First-principles data

Ti3Se (Pm-3n) by DFT-r2SCAN -> volume per atom 15.7 A^3/atom
ZrICl (C2/m, No. 12) by PET-OMAD-S+D3(BJ) (machine-learned potential) -> volume per atom 24.3 A^3/atom
SnK2I6 (P21/c, No. 14) by MACE-MPA-0 (machine-learned potential) -> volume per atom 44.7 A^3/atom
L12 PbPt3 by DFT-r2SCAN -> volume per atom 17.2 A^3/atom [experimental value: volume 16.71 Å³/atom (diffraction)]
FeCrW2Mn12 (Imm2, No. 44) by DFT-r2SCAN (remark: doubtful) -> volume per atom 13.1 A^3/atom
ZnCdMg2S4 (Cm, No. 8) by DFT-r2SCAN -> volume per atom 22.5 A^3/atom
BaCa3Se4 (Imma) by SOGGA -> volume per atom 27.9 A^3/atom
SrAs3 (C2/m, No. 12) by DFT-r2SCAN -> volume per atom 25.5 A^3/atom
PtSn2Se4S2 (C2/m, No. 12) by PET-OMat-S+D3(BJ) (machine-learned potential) (remark: doubtful: it relaxed to a cell whose proportions differ from the given one's by over 8%) -> volume per atom 22.6 A^3/atom
Cu4Au (I4/m, No. 87) by PET-OMat-S (machine-learned potential) -> volume per atom 13.1 A^3/atom
SnNi2S3 (P-3m1) by DFT-HSE06 (remark: doubtful) -> volume per atom 18.5 A^3/atom
RbPO3 (P21/c) by MACE-MPA-0 (machine-learned potential) -> volume per atom 17.7 A^3/atom [experimental value: volume 16.50 Å³/atom (diffraction)]
ZnNbSc2 (P4/mmm, No. 123) by r2SCAN+SOC -> volume per atom 19.5 A^3/atom
Mo4AlTa3Nb8 (Pm-3m, No. 221) by DFT-r2SCAN -> volume per atom 17.2 A^3/atom
In4GaTe3Se2 (R-3m) by DFT-PBEsol -> volume per atom 26.3 A^3/atom
Pt3V (Pmmn, No. 59) by DFT-r2SCAN -> volume per atom 14.6 A^3/atom [experimental value: Pt3V (Pm-3m): volume 14.59 Å³/atom (diffraction)]
K3H2F (P-3m1, No. 164) by HISS -> volume per atom 21.1 A^3/atom
Pd2Pt4V (C2/m, No. 12) by PET-MAD-S 1.6 (machine-learned potential) -> volume per atom 14.9 A^3/atom
SrTe3 (P-421m) by DFT-r2SCAN -> volume per atom 33.7 A^3/atom
TiAu8 (I4/mmm) by DFT-PBEsol -> volume per atom 16.8 A^3/atom
Zr3MoW (Cmcm) by DFT-PBEsol (remark: doubtful: it relaxed to a cell whose proportions differ from the given one's by over 8%) -> volume per atom 19.0 A^3/atom
Al5Pd2Ba (Immm, No. 71) by PET-MAD-S 1.6 (machine-learned potential) -> volume per atom 19.8 A^3/atom
AlCuRh2 (Fm-3m, No. 225) by DFT-r2SCAN -> volume per atom 13.0 A^3/atom
TlNaCl4 (I41/a, No. 88) by DFT-PBEsol -> volume per atom 26.1 A^3/atom
Zr3Co2Au (P4/mmm) by DFT (LDA) -> volume per atom 16.2 A^3/atom
GaAl3SbAs3 (R3m, No. 160) by DFT-PBEsol -> volume per atom 24.4 A^3/atom
GdGa2 (P6/mmm) by MACE-MPA-0 (machine-learned potential) -> volume per atom 21.6 A^3/atom [experimental value: volume 21.30 Å³/atom (diffraction)]
NbWNi2Ge2 (Pmn21) by DFT-HSE06 -> volume per atom 13.7 A^3/atom
La5NO2Se4 (C2/m, No. 12) by DFT-r2SCAN -> volume per atom 23.9 A^3/atom
Mg2PtGd5La (Amm2, No. 38) by PET-OMat-S (machine-learned potential) -> volume per atom 29.9 A^3/atom
Sc2AsSb (P4/mmm) by HISS -> volume per atom 22.9 A^3/atom
HfTiSn (P-62m) by DFT-r2SCAN -> volume per atom 20.4 A^3/atom